Formula & Symmetry & System & Functional & Remark & Result & observed \\
\hline
LaScAl$_{2}$O$_{6}$ & Imm2, #44 & (001) biaxial strain, ε = +0.8% & MACE-MPA-0 (machine-learned potential) & - & E$_{strained}$ − E$_{unstrained}$ 1.488 meV per atom; mean in-plane stress (negative in compression) 2.787 GPa & - \\
bromoform (CHBr$_{3}$) & P6$_{3}$, #173 & pressure: 3 GPa & DFT-LDA & - & volume per atom 18.7 Å³/atom & - \\
Na9AsTe3 & Pm-3m & - & HSE & - & calculated smallest direct gap 1.306 eV & - \\
sulfur mononitride & P2$_{1}$/c, #14 & - & vdW-DF2 & - & volume per atom 17.8 Å³/atom & - \\
Mg$_{2}$Pb$_{5}$S$_{5}$Se$_{2}$ & Cm, #8 & -1% uniaxial strain parallel to [010] & GGA-PBEsol & - & calculated smallest direct gap 0.623 eV & - \\
Ti$_{4}$B$_{3}$C & Pm-3m, #221 & - & PET-OMAD-S (machine-learned potential) & - & volume per atom 10.9 Å³/atom & - \\
Sc$_{2}$In$_{2}$N$_{3}$F$_{3}$ & C2, #5 & - & PET-MAD-S 1.6+D3(BJ) (machine-learned potential) & - & B$_{0}$ 119 GPa & - \\
Nb$_{2}$PbC & P6$_{3}$/mmc, #194 & - & revTPSS & - & D(E) averaged from about 0.2 eV below to about 0.2 eV above E$_{F}$ 0.429 states/eV per atom & - \\
PuPd$_{2}$Si$_{2}$ & I4/mmm, #139 & (110) biaxial strain, ε = +0.8% & PET-OMat-S (machine-learned potential) & - & E$_{strained}$ − E$_{unstrained}$ 1.372 meV per atom; mean in-plane stress (negative in compression) 1.636 GPa & - \\
Xe & Fmmm & - & HSE06+D3 & - & crystallographic density D$_{x}$ 2.760 g/cm³; ⟨d$_{NN}$⟩ 4.526 Å; lattice constant a 4.707 Å; b-axis lattice constant 7.907 Å; unit-cell parameter c 16.98 Å; shortest distance between xenon and a neighbouring atom 4.526 Å & Xe (fcc, Fm-3m): density 3.77 g/cm³ \\
Pd$_{2}$AlSn & P2$_{1}$/c, #14 & - & PET-MAD-S 1.6 (machine-learned potential) & - & formation energy -0.62 eV atom⁻¹ & - \\
PdGa$_{2}$F$_{5}$ & P4/mmm, #123 & - & r²SCAN & - & D(E) averaged from about 0.2 eV below to about 0.2 eV above E$_{F}$ 0.066 states/eV per atom & - \\
Zr$_{3}$NbSe$_{8}$ & P-6m2, #187 & - & HSE06+D3(BJ) & - & calculated band gap E$_{g}$ 0.00 eV & - \\
Nb4GaO8 & F-43m & - & MACE-MPA-0 (machine-learned potential) & - & softest optical mode frequency at q = 0 (negative if unstable) 70.98 cm-1 & - \\
Sn$_{2}$BO$_{3}$Br & P321, #150 & - & LAK & - & hole conductivity effective mass (directional harmonic mean) 1.155 m_e & - \\
PbTiGeO5 & C2/c & - & MS2 & - & hole conductivity effective mass (directional harmonic mean) 0.832 m_e & - \\
AlGaN$_{2}$ & P2$_{1}$/m, #11 & - & r2SCAN+D3(BJ) & - & calculated band gap E$_{g}$ 0.00 eV & - \\
CoAg$_{2}$CuIn$_{2}$ & P3m1, #156 & - & SOGGA & - & formation energy 0.12 eV atom⁻¹ & - \\
Ta$_{6}$Mo & I4/mmm, #139 & (110) biaxial strain, ε = -1.5% & r²SCAN & - & volume per atom 17.5 Å³/atom & - \\
CuCNS & P63mc & - & HSE & - & calculated smallest direct gap 3.669 eV; 50th-percentile optical transition energy 6.745 eV & CuCNS (rhombohedral beta-CuCNS, R3m): smallest direct gap 3.84 eV (film, UV-vis absorption) \\
TaNb$_{2}$BiO$_{10}$ & Cm, #8 & pressure: 8 GPa & r2SCAN0 & - & calculated smallest direct gap 3.888 eV & - \\
Ti2Nb3Cu5 & P4/mmm & - & HSE & - & formation energy 0.11 eV atom⁻¹ & - \\
HfZr$_{2}$Ti$_{2}$O$_{10}$ & R3m, #160 & - & HSE & - & calculated band gap E$_{g}$ 3.32 eV & - \\
Pd$_{3}$Si$_{4}$ & C2/m, #12 & +3% (100) biaxial strain, out-of-plane dimension fixed & GGA-PBEsol & - & D(E) averaged from about 0.2 eV below to about 0.2 eV above E$_{F}$ 0.351 states/eV per atom; E$_{strained}$ − E$_{unstrained}$ 29.30 meV per atom; mean in-plane stress (negative in compression) 9.393 GPa & - \\
Mg3Hg3S4Te2 & P3m1 & - & MACE-MPA-0 (machine-learned potential) & - & volume per atom 28.3 Å³/atom & - \\
Sc2SSe2 & Immm & - & r²SCAN & - & lattice constant a 3.737 Å; b-axis lattice constant 5.403 Å; unit-cell parameter c 11.53 Å; crystallographic density D$_{x}$ 3.993 g/cm³; ⟨d$_{NN}$⟩ 2.633 Å & - \\
NbRhAuZn & I-4m2, #119 & - & PET-OMat-S (machine-learned potential) & - & B$_{0}$ 163 GPa & - \\
Ge$_{2}$S$_{3}$H$_{2}$ & R-3, #148 & (0001) biaxial strain, ε = +0.75% & r2SCAN+D3(BJ) & - & volume per atom 20.5 Å³/atom & - \\
MgZr$_{4}$Co$_{5}$ & P4/mmm, #123 & - & r²SCAN & doubtful & formation energy -0.26 eV atom⁻¹ & - \\
B8 beryllium selenide & - & pressure: 8 GPa & GW (G0W0@r2SCAN) & - & calculated smallest direct gap 3.575 eV & BeSe (zincblende, F-43m) at ambient pressure: smallest direct gap 5.5 eV (direct gap at zone centre) \\
BaTi$_{2}$AlO$_{6}$ & Cm, #8 & +2% uniaxial strain parallel to [001] & MACE-MPA-0 (machine-learned potential) & - & volume per atom 11.5 Å³/atom & - \\
Li$_{2}$CaAsP & Cm, #8 & - & GGA-PBEsol & doubtful: it relaxed to a cell whose proportions differ from the given one's by over 8% & D(E) averaged from about 0.4 eV below to about 0.4 eV above E$_{F}$ 0.196 states/eV per atom; relative energy vs. I4mm ordering -3.286 meV per atom & - \\